Computed values

At the SevenNet-0 (machine-learned potential) level, ScTlF₆ (R3̄, #148) shows an atomic volume of 18.3 Å³/atom.

According to DFT-r2SCAN, Ag₆Au₂Mn (P1̄, #2) has an atomic volume of 17.2 Å³/atom.

At the MEAM (force field) level, Cu3Au-type Cu₃Pd (-2% [111] uniaxial strain) shows an atomic volume of 12.0 Å³/atom. Experiment gives unstrained Cu3Pd (Pm-3m) a volume of 12.56 Å³/atom (diffraction).

At the DFT-r2SCAN level, NiZrGe₄ (P4/mmm, #123) ((001)-plane biaxial strain: -1%) shows an atomic volume of 17.5 Å³/atom.

According to OFR2, V₆Hf₂SiGe₃ (C2, #5) has an atomic volume of 14.9 Å³/atom.

At the DFT (LDA) level, Sn₃Si₃P₈ (Pm, #6) shows an atomic volume of 22.7 Å³/atom.

At the PET-OMat-S (machine-learned potential) level, SnAg₂MgSe₄ (I4̄2m, #121) shows an atomic volume of 28.2 Å³/atom.

According to PET-OMAD-S (machine-learned potential), Ba₂Si₃O₈ (P2₁, #4) ((001)-plane biaxial strain: +0.75%) has an atomic volume of 15.8 Å³/atom. Measurements on unstrained Ba2Si3O8 (P21) find a volume of 15.67 Å³/atom (diffraction).

At the DFT-PBEsol level, Ni₂Ir₅Ge₄ (P3m1, #156) shows an atomic volume of 14.3 Å³/atom.

At the PET-OMat-S (machine-learned potential) level, NiEr₂BaO₅ (Immm, #71) shows an atomic volume of 13.7 Å³/atom. Experimentally, NiEr2BaO5 (Immm) has a volume of 13.45 Å³/atom (diffraction).

At the DFT-r2SCAN level, Mg₄Hg₃CdS₂Se₆ (Cm, #8) (-2% [010] uniaxial strain) shows an atomic volume of 26.8 Å³/atom.

According to DFT-PBEsol, Al₄Cu₂Ta₃ (C2/m, #12) has an atomic volume of 15.0 Å³/atom.